DFT results

At the r²SCAN level, Sm2(O2)3 (R-3c) shows a volume per atom of 12.4 A^3/atom. At the AFQMC on cohesion (against r2SCAN) level, Li2CaGeO4 (I-42m) shows an AFQMC correction to the cohesive energy of 0.00 eV atom⁻¹. As measured, K2SiF6 (Fm-3m) has an optical gap of 9.6 eV (powder, 7.3 K, exciton peak in synchrotron VUV luminescence excitation spectrum). According to G0W0 from r2SCAN, cubic K2SiF6 has a smallest vertical quasi-particle gap at the G₀W₀ level with an r²SCAN reference of 13.16 eV and a difference between the direct and fundamental band gaps (G0W0 from r2SCAN) of 0.00 eV. According to r²SCAN, ReB2-type OsB2 has a net magnetization of 0.00 μB per atom. At the r²SCAN level, LiPdS (P4/nmm) shows an E_form of -0.63 eV atom⁻¹. At the PBE level, MgVO2 (R-3m) shows a volume per atom of 9.6 A^3/atom. At the r²SCAN level, ScBeGa (P63/mmc) shows an E_form of -0.48 eV atom⁻¹. According to r²SCAN, vacancy-ordered double perovskite K2PdCl6 has a theoretical direct gap E_g^dir of 1.34 eV. According to HSE06, LaPaO4 (I41/amd) has a theoretical bandgap energy of 4.56 eV. According to r2SCAN+U+rVV10, MnO(OH)2 (Cm) has a net magnetization of 0.00 μB per atom. According to r2SCANh, Sr2ZnGe2O7 melilite has an E_form of -2.41 eV atom⁻¹. At the r²SCAN level, Nb2NiOs5 (Cmcm) shows a volume per atom of 14.5 A^3/atom. At the r²SCAN level, CoSi(PO4)2 (C2) shows a G of 21.8 GPa and a Young's modulus of 47 GPa. At the r²SCAN level, Mn2Ni6H (P-3m1) shows an E_form of -0.15 eV atom⁻¹. According to HSE06, Hg2TeS (P3221) has a theoretical direct gap E_g^dir of 1.37 eV. According to r²SCAN, Li2VN2 (Ibam) has a calculated density of 2.87 g/cm3 and a cohesive energy per atom of 4.43 eV atom⁻¹. At the r²SCAN level, LiBa2ScO4 (P4/mmm) shows a calculated density of 4.77 g/cm3, a signed distance to the hull of all other phases (positive above) of 81 meV per atom and a cohesive energy per atom of 5.55 eV atom⁻¹. At the r²SCAN level, Cs2YInH6 (Fm-3m) shows a volume per atom of 21.4 A^3/atom. According to HSE06, CaC2-III has a theoretical bandgap energy of 3.59 eV. According to r²SCAN, Pt4SbSe3 (P-42m) has a calculated density of 10.39 g/cm3, a cohesive energy per atom of 4.32 eV atom⁻¹ and a density of states at the Fermi energy of 0.743 per eV per atom. According to r²SCAN, Li2CaEu2F8 (I4/mmm) has a theoretical direct gap E_g^dir of 1.19 eV. Experimentally, K2Ag2SnSe4 (monoclinic) has a density of 4.845 g/cm³ (single crystal, from X-ray cell). At the r²SCAN level, K2Ag2SnSe4 (Ibam) shows a calculated density of 4.72 g/cm3, a signed distance to the hull of all other phases (positive above) of -1 meV per atom and a cohesive energy per atom of 3.07 eV atom⁻¹. According to r2SCAN+U, Sr2CoSbO6 (P-1) has a volume per atom of 12.4 A^3/atom. According to PBEsol, LiAgO2 (C2/m) has a calculated density of 5.67 g/cm3.